1. Nb₂PdS₆ (C2/m), 2D slab, number of layers: 1: PBE+D3(BJ) cleaving energy 0.52 J/m²
2. PdSSe (P2₁2₁2₁), N_S defect, with 25% nitrogen: PBEsol (remark: doubtful) unit-cell edge length c 7.097 Å
3. Pt₆Si₂Ti (P3), Sb_Si defect (site 1 of 2), 1-in-6 replacement: PET-OMat-S (machine-learned potential) substitution energy 1.18 eV
4. MAX-phase CGeTi₂, Si_C defect, with 12.5% silicon: optB86b-vdW density of states N(E) averaged over approximately EF ± 0.4 eV 0.441 states/eV per atom
5. AsAu₂Na₄Sb (Amm2): PET-OMat-S (machine-learned potential) shear sound speed (polycrystalline) 1.411 km s⁻¹, Debye temperature derived from elastic moduli 160.7 K
6. Al3InSb3As (R3m): HSE06+D3(BJ) (remark: doubtful: it includes the strain energy of another functional's geometry) alloy formation enthalpy from the P4̄3m parent compounds Al₃InSb₄ and Al₃InAs₄ 22.38 meV atom⁻¹
7. CGeSi₂ (Cm): PET-OMAD-S (machine-learned potential) volume per atom 15.0 Å3/atom
8. 1T-PtSe2 (P-3m1), sheet, 1 layer: PBE electron affinity 4.32 eV
9. C₅Mo₂TaW₂ (P3m1), Mn_W defect (site 1 of 2), with 16.7% manganese: PBEsol density of states N(E) averaged over approximately EF ± 0.4 eV 0.278 states/eV per atom
10. TaSnSe2S2, sheet: PBE (remark: doubtful: it includes the strain energy of another functional's geometry) mixing enthalpy ΔH_mix with respect to TaSnS₄ and TaSnSe₄ in the same 2D structure -7.206 meV atom⁻¹
11. YScF6 (Fm-3m): PBE (remark: doubtful: it includes the strain energy of another functional's geometry) E_form -4.10 eV atom⁻¹
12. Mo4SSe7 (P3m1), Sb substituting for Mo (site 1 of 4), 25% Sb: r2SCAN+D3(BJ) a 3.366 Å, unit-cell edge length c 26.11 Å, avg. dopant–NN distance (6 neighbors) 2.681 Å, volumetric strain based on volume per atom 6.113 %
13. Ga₂InN₃ (Imm2), (010) facet, d_slab = 10.0 Å: HSE06@PBE IP 6.65 eV
14. Al₂SSe (Pmn2₁), (100) facet, d_slab = 5.6 Å: PET-MAD-S 1.6+D3(BJ) (machine-learned potential) E_surf 0.84 J/m²
15. rock-salt aluminum arsenide: PBEsol bulk modulus K 88 GPa; vs measured: AlAs (F-43m): bulk modulus = 74 GPa (X-ray diffraction in a diamond anvil cell)
16. luzonite-type Ga₃InP₄, Co_Ga defect, 1-in-12 replacement: PBEsol a 5.515 Å, avg. dopant–NN distance (4 neighbors) 2.196 Å, volumetric strain based on volume per atom -1.711 %
17. GaGeSbTe₄ (R3m), 2D slab, number of layers: 1: LDA (remark: doubtful: it includes the strain energy of another functional's geometry) E_form -0.07 eV atom⁻¹
18. FeNi₄ (Immm): LDA E_form -0.03 eV atom⁻¹
19. CGeO₆Si (P2): PBE E_form -1.65 eV atom⁻¹
20. magnesium bromide, 2D slab: HSE06@PBE theoretical E_gap 4.79 eV
21. lutetium mononitride, (001)-oriented slab, roughly 10 Å in thickness, outermost Lu sites occupied by Sc: PW91 IP 3.98 eV
22. nickel(II) selenide (P4/nmm): PBE+D3(BJ) a 3.595 Å, unit-cell edge length c 5.161 Å, theoretical density 6.853 g/cm³, mean distance to the closest neighbouring atom 2.356 Å, average spacing between neighboring layers 5.161 Å; vs measured: NiSe (γ, millerite type, R3m): density = 7.114 g/cm³ (powder, X-ray)
23. O₄TaTi (Cmmm), (010) facet, d_slab = 13.6 Å: PBE total magnetic moment per atom 0.12 μB/atom
24. NiO (Fm-3m), (001) surface, 4.1 Å film: r²SCAN (remark: not the ground state) maximum atom-resolved spin moment 1.669 Bohr magnetons